Calculated properties

Q: What does r2SCAN+rVV10 give for monoclinic thallium mercury palladium chloride (Tl2HgPdCl6) [C2/m]?
A: The electron effective mass for density of states calculations is 5.1 mₑ, the 300 K effective density of conduction-band states NC is 2.9e+20 cm^-3, the ΔE to next CB is 1.42 eV, the mh* is 2.0 mₑ, the valence band DOS mass is 2.6 mₑ and the valence band effective density of states Nv at room temperature is 1.1e+20 cm^-3.

Task: estimate the r²SCAN result for cubic intermetallic VMoZn4 [F-43m].
Answer: V-site Vzz 0.00 ×10²¹ V/m², Mo-site Vzz 0.00 ×10²¹ V/m², Zn-site Vzz 2.15 ×10²¹ V/m², Zn quadrupolar asymmetry parameter ηQ 0.00, size of the Zn NMR quadrupolar coupling CQ 6.33 MHz and max. NQR freq. (Zn) 1.90 MHz

Q: What does r²SCAN give for trigonal strontium gallium germanide (SrGaGe) [P3m1]?
A: The optical dielectric constant (real part, 633 nm) is 13 and the imaginary part of the dielectric constant at a wavelength of 633 nm is 13.

Task: estimate the r²SCAN result for orthorhombic intermetallic Sc6Co2In [Immm].
Answer: (ρλ)_max (worst transport axis) 40.5 ×10⁻¹⁶ Ω m² and transport spin polarization Pt -13 %

Task: estimate the r²SCAN result for Bi2SnO5 [Pnma].
Answer: occupation n_6s per Bi atom 1.8, Bi 6s-band center vs. VBM (occupied states) -8.58 eV, occupation n_6p per Bi atom 1.3, Bi 6p-band center vs. VBM (occupied states) -3.80 eV, occupation n_5s per Sn atom 0.6 and Sn 5s-band center vs. VBM (occupied states) -7.05 eV

Task: estimate the r²SCAN result for Cu6Au5Zn [Immm].
Answer: optical absorption per unit volume of a small spherical particle in water between 400 and 700 nm 30 μm²/μm³ and optical absorption per unit volume of a small spherical particle in water between 700 and 1350 nm 0.99 μm²/μm³

Task: estimate the r2SCAN+U result for monoclinic bismuth nickelate [P21/m].
Answer: enthalpy of formation -1.18 eV/atom

Q: What does r2SCAN+rVV10 give for rhombohedral Ba4ClIN2 [R-3m]?
A: The computed lowest direct bandgap is 1.21 eV and the computed SOC-corrected band gap is 1.20 eV.

Task: estimate the r²SCAN result for TiCu2Au3 [P4/mmm].
Answer: Bader volume averaged over Ti sites 10.5 Å^3, Bader volume averaged over Cu sites 11.0 Å^3 and Bader volume averaged over Au sites 19.8 Å^3

Task: estimate the r²SCAN result for monoclinic intermetallic Mg4Zn3Ga4 [P2/m].
Answer: 450 nm reflectance 74 %, 550 nm reflectance 80 %, 633 nm reflectance 76 % and 650 nm reflectance 75 %

Task: estimate the r²SCAN result for RuZn3 [I4/mmm].
Answer: intraband plasma frequency 3.39 eV, root-mean-square Fermi velocity 5.82 ×10⁵ m/s, bulk resistivity × electron mean free path 25.9 ×10⁻¹⁶ Ω m², plasma frequency along the direction where it is lowest 3.05 eV, maximum Drude plasma frequency 3.55 eV and resistivity scaling figure of merit ρλ for the best axis 23.6 ×10⁻¹⁶ Ω m²

Task: estimate the r²SCAN result for tetragonal manganese ruthenium silicide (MnRuSi2) [P4/mmm] (remark: metallic, and in good metals electrons carry most of the heat).
Answer: Pugh's ductility index (B/G) 2.43, longitudinal wave velocity 7.23 km/s, transverse speed of sound 3.73 km/s, average elastic wave velocity vm 4.17 km/s, characteristic Debye temperature Θ 551 K and κ_min 1.6 W/m-K

Task: estimate the r2SCAN+U result for triclinic strontium cobalt rhodium oxide (SrCoRhO6) [P1].
Answer: electron effective mass m* 23.00 mₑ

Task: estimate the r²SCAN result for Y3Pd7P4 [C2/m].
Answer: (ρλ)_max (worst transport axis) 37.1 ×10⁻¹⁶ Ω m²

Q: What does r²SCAN give for Ca2Pt2Zn3Ga [Cm]?
A: The occupation n_4p per Ga atom is 2.8 and the barycentre of the filled part of the Ga 4p band referenced to the Fermi energy is -2.89 eV.

Task: estimate the r2SCAN + spin-orbit coupling result for RbInSnAs2 [C2/m].
Answer: spin splitting ΔEVB 0.00 meV, VB spin-splitting coefficient α 0.00 eV Å, spin-orbit-induced spin splitting in the conduction band 0.00 meV and conduction band spin splitting parameter αc 0.00 eV Å

Q: What does r2SCAN+rVV10 give for orthorhombic strontium niobium arsenide (Sr3NbAs4) [Pnma]?
A: The enthalpy of formation is -1.09 eV/atom.

Q: What does r²SCAN give for rhombohedral intermetallic Ca6Al7 [R-3m]?
A: The width of the photon-energy range with hyperbolic dispersion is 0.00 eV and the average interband contribution to Im(ε) in the 800–2500 nm range is 44.

Task: estimate the r2SCAN+U shifted to the HSE06 gap result for AmVSi2O7 [C2].
Answer: RI (long-wavelength limit) 1.85, high-frequency relative permittivity 3.41, optical constant n at 589 nm 1.89, long-wavelength birefringence 0.094, birefringence Δn at 589 nm 0.117 and Abbe number 17

Q: What does r²SCAN give for orthorhombic erbium aluminum germanide (ErAlGe) [Cmcm]?
A: The shortest Al–Ge bond length is 2.70 Å and the shortest Er–Ge bond length is 2.90 Å.

Q: What does HSE06 give for tetragonal titanium nickel silicide (Ti2NiSi2) [P4/mbm]?
A: The computed band gap is 0.00 eV.

Task: estimate the r²SCAN result for monoclinic lanthanum yttrium oxide (LaY7O12) [C2/c].
Answer: bulk modulus K 145 GPa

Task: estimate the r2SCAN+rVV10 result for rhombohedral francium mercury arsenide (Fr4HgAs2) [R-3m].
Answer: As-site Vzz 14.4 ×10²¹ V/m², As quadrupolar asymmetry parameter ηQ 0.00, size of the As NMR quadrupolar coupling CQ 108 MHz and max. NQR freq. (As) 54.1 MHz

Measurements on C5H11F3N2 (P-1) find a volume of 8.90 Å³/atom (100 K, diffraction).
Task: estimate the r2SCAN+rVV10 result for C5H11F3N2 [P-1].
Answer: average volume per atom 8.2 Å³ per atom

Q: What does r²SCAN give for Sc2NiIrAl4 [Amm2]?
A: The occupation n_3d per Sc atom is 1.8, the barycentre of the filled part of the Sc 3d band referenced to the Fermi energy is -2.05 eV, the occupation n_3d per Ni atom is 8.9, the barycentre of the filled part of the Ni 3d band referenced to the Fermi energy is -2.16 eV, the occupation n_5d per Ir atom is 8.2 and the barycentre of the filled part of the Ir 5d band referenced to the Fermi energy is -3.20 eV.

Q: What does r²SCAN give for TiRh3Ga2 [P4/mmm]?
A: The average interband contribution to Im(ε) in the 800–2500 nm range is 28.

Q: What does r²SCAN give for orthorhombic Ce3InPb2Pt2Rh [Amm2]?
A: The average volume per atom is 23.6 Å³ per atom.

Task: estimate the r²SCAN result for Y4PdZn2Al [R-3m].
Answer: occupation n_3p per Al atom 2.6 and barycentre of the filled part of the Al 3p band referenced to the Fermi energy -1.96 eV

Q: What does r2SCAN+rVV10 give for cubic cesium sodium niobium bromide (Cs2NaNbBr6) [Fm-3m]?
A: The average volume per atom is 33.0 Å³ per atom.

Q: What does r²SCAN give for Sc6Pd5Ag [Immm]?
A: The enthalpy of formation is -0.80 eV/atom.

Task: estimate the r²SCAN result for tetragonal AsNTcTh [P4/nmm].
Answer: 450 nm reflectance 38 %, 550 nm reflectance 49 %, 633 nm reflectance 45 % and 650 nm reflectance 43 %

Q: What does r2SCAN+U+rVV10 give for monoclinic cesium iron iodide (Cs3Fe2I8) [C2/m]?
A: The Fe-projected spin moment magnitude from a calculation with spin-orbit coupling is 3.69 μB.